Simulation summary

With Boltzmann equation in r2SCAN+rVV10, we obtain for VS3 (P2_1/m, No. 11) a wave-like tunneling fraction of the lattice thermal conductivity at room temperature from the Boltzmann transport equation with r2SCAN of 1.80 % and an average frequency-normalised phonon broadening at room temperature from r2SCAN including dispersion interactions of 2.0 %. Calculations on ZrCuSiAs-type ZnLaAsO (P4/nmm, No. 129) with Boltzmann equation in r2SCAN yield a wave-like tunneling fraction of the lattice thermal conductivity at room temperature from the Boltzmann transport equation with r2SCAN of 2.49 %, a lattice thermal conductivity anisotropy ratio κ_max/κ_min at room temperature (BTE, r2SCAN) of 2.41, a worst-direction phonon thermal conductivity kph at room temperature (Boltzmann transport, r2SCAN) of 3.18 W/m·K, a r2SCAN Boltzmann-equation mean phonon linewidth relative to frequency at room temperature of 1.96 % and a lattice thermal conductivity (κxx + κyy + κzz)/3 at room temperature (r2SCAN, BTE) of 6.17 W/m·K. With Boltzmann equation in r2SCAN, we obtain for SnLuSbO6 (P312, No. 149) a wave-like tunneling fraction of the lattice thermal conductivity at room temperature from the Boltzmann transport equation with r2SCAN of 1.16 %, a lattice thermal conductivity anisotropy ratio κ_max/κ_min at room temperature (BTE, r2SCAN) of 1.20, a worst-direction phonon thermal conductivity kph at room temperature (Boltzmann transport, r2SCAN) of 12.83 W/m·K, a r2SCAN Boltzmann-equation mean phonon linewidth relative to frequency at room temperature of 0.85 %, a lattice thermal conductivity (κxx + κyy + κzz)/3 at room temperature (r2SCAN, BTE) of 14.50 W/m·K and an average lattice thermal conductivity at room temperature for a grain size of 20 nm (r2SCAN) of 4.4 W/m·K. With Boltzmann equation in r2SCAN, we obtain for chalcopyrite MgSiAs2 a wave-like tunneling fraction of the lattice thermal conductivity at room temperature from the Boltzmann transport equation with r2SCAN of 0.59 %, a lattice thermal conductivity anisotropy ratio κ_max/κ_min at room temperature (BTE, r2SCAN) of 1.01, a worst-direction phonon thermal conductivity kph at room temperature (Boltzmann transport, r2SCAN) of 21.06 W/m·K, a r2SCAN Boltzmann-equation mean phonon linewidth relative to frequency at room temperature of 0.53 % and an average lattice thermal conductivity at room temperature (r2SCAN) of 21.16 W/m·K. With Boltzmann equation in r2SCAN, we obtain for KGdS4 (P4/nbm) a wave-like tunneling fraction of the lattice thermal conductivity at room temperature from the Boltzmann transport equation with r2SCAN of 4.37 % and an average frequency-normalised phonon broadening at room temperature at the r2SCAN level of 2.1 %. Calculations on anosovite-type Ta3N5 with Boltzmann equation in r2SCAN yield a wave-like tunneling fraction of the lattice thermal conductivity at room temperature from the Boltzmann transport equation with r2SCAN of 3.00 %, a lattice thermal conductivity anisotropy ratio κ_max/κ_min at room temperature (BTE, r2SCAN) of 1.50, a worst-direction phonon thermal conductivity kph at room temperature (Boltzmann transport, r2SCAN) of 11.06 W/m·K, a r2SCAN Boltzmann-equation mean phonon linewidth relative to frequency at room temperature of 1.89 % and an average lattice thermal conductivity at room temperature (r2SCAN) of 13.8 W/m·K. Calculations on moissanite-6H (SiC) with Boltzmann equation in r2SCAN yield a wave-like tunneling fraction of the lattice thermal conductivity at room temperature from the Boltzmann transport equation with r2SCAN of 0.20 %, a lattice thermal conductivity anisotropy ratio κ_max/κ_min at room temperature (BTE, r2SCAN) of 1.57, a worst-direction phonon thermal conductivity kph at room temperature (Boltzmann transport, r2SCAN) of 267.52 W/m·K, a r2SCAN Boltzmann-equation mean phonon linewidth relative to frequency at room temperature of 0.13 % and an average lattice thermal conductivity at room temperature (r2SCAN) of 369.8 W/m·K. Measurements on SiC (P63mc) find a thermal conductivity of 5 W/(cm K) (6H). Calculations on BeZn3O4 (I-42m, No. 121) with Boltzmann equation in r2SCAN yield a wave-like tunneling fraction of the lattice thermal conductivity at room temperature from the Boltzmann transport equation with r2SCAN of 1.00 %, a lattice thermal conductivity anisotropy ratio κ_max/κ_min at room temperature (BTE, r2SCAN) of 1.10, a worst-direction phonon thermal conductivity kph at room temperature (Boltzmann transport, r2SCAN) of 21.67 W/m·K, a r2SCAN Boltzmann-equation mean phonon linewidth relative to frequency at room temperature of 0.90 %, a lattice thermal conductivity (κxx + κyy + κzz)/3 at room temperature (r2SCAN, BTE) of 23.09 W/m·K and an average lattice thermal conductivity at room temperature for a grain size of 20 nm (r2SCAN) of 5.4 W/m·K. Calculations on CaGeO3 perovskite (Pnma, No. 62) with Boltzmann equation in r2SCAN yield a wave-like tunneling fraction of the lattice thermal conductivity at room temperature from the Boltzmann transport equation with r2SCAN of 9.28 %, a lattice thermal conductivity anisotropy ratio κ_max/κ_min at room temperature (BTE, r2SCAN) of 1.11, a worst-direction phonon thermal conductivity kph at room temperature (Boltzmann transport, r2SCAN) of 8.39 W/m·K, a r2SCAN Boltzmann-equation mean phonon linewidth relative to frequency at room temperature of 2.05 % and an average lattice thermal conductivity at room temperature (r2SCAN) of 8.84 W/m·K. Calculations on BiAs2S4 (P1, No. 1) with Boltzmann equation in r2SCAN+rVV10 yield a wave-like tunneling fraction of the lattice thermal conductivity at room temperature from the Boltzmann transport equation with r2SCAN of 24.72 %, a lattice thermal conductivity anisotropy ratio κ_max/κ_min at room temperature (BTE, r2SCAN) of 1.91, a worst-direction phonon thermal conductivity kph at room temperature (Boltzmann transport, r2SCAN) of 0.45 W/m·K, a r2SCAN Boltzmann-equation mean phonon linewidth relative to frequency at room temperature of 4.38 % and a lattice thermal conductivity (κxx + κyy + κzz)/3 at room temperature (r2SCAN, BTE) of 0.60 W/m·K. With Boltzmann equation in r2SCAN+rVV10, we obtain for Bi3SbTe6 (R-3m, No. 166) a wave-like tunneling fraction of the lattice thermal conductivity at room temperature from the Boltzmann transport equation with r2SCAN of 15.30 %, a lattice thermal conductivity anisotropy ratio κ_max/κ_min at room temperature (BTE, r2SCAN) of 2.68, a worst-direction phonon thermal conductivity kph at room temperature (Boltzmann transport, r2SCAN) of 0.59 W/m·K, a r2SCAN Boltzmann-equation mean phonon linewidth relative to frequency at room temperature of 2.62 % and a lattice thermal conductivity (κxx + κyy + κzz)/3 at room temperature (r2SCAN, BTE) of 1.24 W/m·K. Experimentally, Bi1.5Sb0.5Te3 (alloy, R-3m) has a thermal conductivity of 0.79 W/(m K) (single crystal, in the basal plane, 298 K, lattice part, p-type). Calculations on wadsleyite (Mg2SiO4) with Boltzmann equation in r2SCAN yield a wave-like tunneling fraction of the lattice thermal conductivity at room temperature from the Boltzmann transport equation with r2SCAN of 4.23 %, a lattice thermal conductivity anisotropy ratio κ_max/κ_min at room temperature (BTE, r2SCAN) of 1.37, a r2SCAN phonon thermal conductivity κph in the direction of poorest heat conduction at room temperature of 17.8 W/m·K, a r2SCAN Boltzmann-equation mean phonon linewidth relative to frequency at room temperature of 0.79 % and a lattice thermal conductivity (κxx + κyy + κzz)/3 at room temperature (r2SCAN, BTE) of 20.28 W/m·K. Experiment gives Mg2SiO4 (forsterite, Pnma) a thermal conductivity of 5.15 W/(m K) (295 K). Calculations on chalcopyrite NaPN2 with Boltzmann equation in r2SCAN yield a wave-like tunneling fraction of the lattice thermal conductivity at room temperature from the Boltzmann transport equation with r2SCAN of 2.07 %, a lattice thermal conductivity anisotropy ratio κ_max/κ_min at room temperature (BTE, r2SCAN) of 1.09, a worst-direction phonon thermal conductivity kph at room temperature (Boltzmann transport, r2SCAN) of 16.66 W/m·K, a r2SCAN Boltzmann-equation mean phonon linewidth relative to frequency at room temperature of 1.30 %, a lattice thermal conductivity (κxx + κyy + κzz)/3 at room temperature (r2SCAN, BTE) of 17.67 W/m·K and an average lattice thermal conductivity at room temperature for a grain size of 20 nm (r2SCAN) of 6.44 W/m·K. With Boltzmann equation in r2SCAN, we obtain for Mg2SeS (P-4m2, No. 115) a wave-like tunneling fraction of the lattice thermal conductivity at room temperature from the Boltzmann transport equation with r2SCAN of 0.32 %, a lattice thermal conductivity anisotropy ratio κ_max/κ_min at room temperature (BTE, r2SCAN) of 1.29, a worst-direction phonon thermal conductivity kph at room temperature (Boltzmann transport, r2SCAN) of 17.15 W/m·K, a r2SCAN Boltzmann-equation mean phonon linewidth relative to frequency at room temperature of 0.70 % and an average lattice thermal conductivity at room temperature (r2SCAN) of 20.4 W/m·K. Calculations on CdI2-type SiS2 with Boltzmann equation in r2SCAN+rVV10 yield a wave-like tunneling fraction of the lattice thermal conductivity at room temperature from the Boltzmann transport equation with r2SCAN of 0.56 %, a lattice thermal conductivity anisotropy ratio κ_max/κ_min at room temperature (BTE, r2SCAN) of 12.07, a lowest directional κL at room temperature (r2SCAN+vdW) of 2.949 W/m·K, an average frequency-normalised phonon broadening at room temperature from r2SCAN including dispersion interactions of 1.0 % and a lattice thermal conductivity (κxx + κyy + κzz)/3 at room temperature (r2SCAN, BTE) of 24.72 W/m·K. Calculations on Mg2GaSbO6 (R3) with Boltzmann equation in r2SCAN yield a wave-like tunneling fraction of the lattice thermal conductivity at room temperature from the Boltzmann transport equation with r2SCAN of 2.28 %, a lattice thermal conductivity anisotropy ratio κ_max/κ_min at room temperature (BTE, r2SCAN) of 1.15, a worst-direction phonon thermal conductivity kph at room temperature (Boltzmann transport, r2SCAN) of 11.86 W/m·K, a r2SCAN Boltzmann-equation mean phonon linewidth relative to frequency at room temperature of 1.22 % and a lattice thermal conductivity (κxx + κyy + κzz)/3 at room temperature (r2SCAN, BTE) of 12.45 W/m·K. With Boltzmann equation in r2SCAN, we obtain for SnBeK2Te4 (I-42m, No. 121) a wave-like tunneling fraction of the lattice thermal conductivity at room temperature from the Boltzmann transport equation with r2SCAN of 6.65 %, a lattice thermal conductivity anisotropy ratio κ_max/κ_min at room temperature (BTE, r2SCAN) of 3.14, a worst-direction phonon thermal conductivity kph at room temperature (Boltzmann transport, r2SCAN) of 0.66 W/m·K, a r2SCAN Boltzmann-equation mean phonon linewidth relative to frequency at room temperature of 3.00 % and a lattice thermal conductivity (κxx + κyy + κzz)/3 at room temperature (r2SCAN, BTE) of 1.13 W/m·K. Calculations on In5AgTe8 (P-42m, No. 111) with Boltzmann equation in r2SCAN yield a wave-like tunneling fraction of the lattice thermal conductivity at room temperature from the Boltzmann transport equation with r2SCAN of 4.21 %, a lattice thermal conductivity anisotropy ratio κ_max/κ_min at room temperature (BTE, r2SCAN) of 1.91, a worst-direction phonon thermal conductivity kph at room temperature (Boltzmann transport, r2SCAN) of 1.20 W/m·K, a r2SCAN Boltzmann-equation mean phonon linewidth relative to frequency at room temperature of 1.60 % and an average lattice thermal conductivity at room temperature (r2SCAN) of 1.92 W/m·K. As measured, it has a thermal conductivity of 1.08 W/(m K) (polycrystal, 295 K, laser flash). With Boltzmann equation in r2SCAN, we obtain for Al2SrO4 (P2_1, No. 4) a wave-like tunneling fraction of the lattice thermal conductivity at room temperature from the Boltzmann transport equation with r2SCAN of 20.46 %, a κph anisotropy (most conductive over least conductive direction) at room temperature in r2SCAN of 1.15, a r2SCAN phonon thermal conductivity κph in the direction of poorest heat conduction at room temperature of 2.51 W/m·K, an average frequency-normalised phonon broadening at room temperature at the r2SCAN level of 2.3 % and a lattice thermal conductivity (κxx + κyy + κzz)/3 at room temperature (r2SCAN, BTE) of 2.73 W/m·K. Calculations on Mg2TeSe (R3m, No. 160) with Boltzmann equation in r2SCAN+rVV10 yield a wave-like tunneling fraction of the lattice thermal conductivity at room temperature from the Boltzmann transport equation with r2SCAN of 1.00 %, a lattice thermal conductivity anisotropy ratio κ_max/κ_min at room temperature (BTE, r2SCAN) of 1.26, a worst-direction phonon thermal conductivity kph at room temperature (Boltzmann transport, r2SCAN) of 10.39 W/m·K, a r2SCAN Boltzmann-equation mean phonon linewidth relative to frequency at room temperature of 0.80 % and an isotropically averaged lattice contribution to the thermal conductivity at room temperature (vdW-corrected r2SCAN) of 12.2 W/m·K. Calculations on ZnAuGaS3 (P1) with Boltzmann equation in r2SCAN+rVV10 yield a wave-like tunneling fraction of the lattice thermal conductivity at room temperature from the Boltzmann transport equation with r2SCAN of 8.29 %, a lattice thermal conductivity anisotropy ratio κ_max/κ_min at room temperature (BTE, r2SCAN) of 2.14, a worst-direction phonon thermal conductivity kph at room temperature (Boltzmann transport, r2SCAN) of 0.71 W/m·K, a r2SCAN Boltzmann-equation mean phonon linewidth relative to frequency at room temperature of 4.73 %, a lattice thermal conductivity (κxx + κyy + κzz)/3 at room temperature (r2SCAN, BTE) of 1.15 W/m·K and an average κ_lat (r2SCAN+vdW, 300 K, grain size 20 nm) of 0.727 W/m·K. With Boltzmann equation in r2SCAN+rVV10, we obtain for AlZnAsSe (R3m, No. 160) a wave-like tunneling fraction of the lattice thermal conductivity at room temperature from the Boltzmann transport equation with r2SCAN of 0.00 %, a lattice thermal conductivity anisotropy ratio κ_max/κ_min at room temperature (BTE, r2SCAN) of 1.21, a worst-direction phonon thermal conductivity kph at room temperature (Boltzmann transport, r2SCAN) of 16.88 W/m·K, a r2SCAN Boltzmann-equation mean phonon linewidth relative to frequency at room temperature of 0.60 % and an isotropically averaged lattice contribution to the thermal conductivity at room temperature (vdW-corrected r2SCAN) of 19.2 W/m·K. With Boltzmann equation in r2SCAN, we obtain for chalcopyrite GaCuTe2 a wave-like tunneling fraction of the lattice thermal conductivity at room temperature from the Boltzmann transport equation with r2SCAN of 1.25 %, a lattice thermal conductivity anisotropy ratio κ_max/κ_min at room temperature (BTE, r2SCAN) of 1.00, a r2SCAN phonon thermal conductivity κph in the direction of poorest heat conduction at room temperature of 11.7 W/m·K, a r2SCAN Boltzmann-equation mean phonon linewidth relative to frequency at room temperature of 1.01 % and a lattice thermal conductivity (κxx + κyy + κzz)/3 at room temperature (r2SCAN, BTE) of 11.75 W/m·K. When it is measured, the thermal conductivity is 7.4 W/(m K) (300 K). With Boltzmann equation in r2SCAN, we obtain for ScMo2O6 (P21/c) a wave-like tunneling fraction of the lattice thermal conductivity at room temperature from the Boltzmann transport equation with r2SCAN of 4.79 % and a r2SCAN Boltzmann-equation mean phonon linewidth relative to frequency at room temperature of 1.59 %.